Calculated properties

compound, space group, method, mean atomic volume at T = 300 K from the PBEsol functional with lattice vibrations [A^3/atom], observed
Ge3 Nd2 Zn6, P-62m, "PBEsol, at 300 K with vibrations", 18.35, volume 18.75 Å³/atom (diffraction)
O3 Ra1 Tl1, Pm-3m, "PBEsol, at 300 K with vibrations", 16.47, -
Be8 Co1 Ni4, R-3m, "PBEsol, at 300 K with vibrations", 8.57, -
Co4 Zn9, I-43m, "PBEsol, at 300 K with vibrations", 12.93, -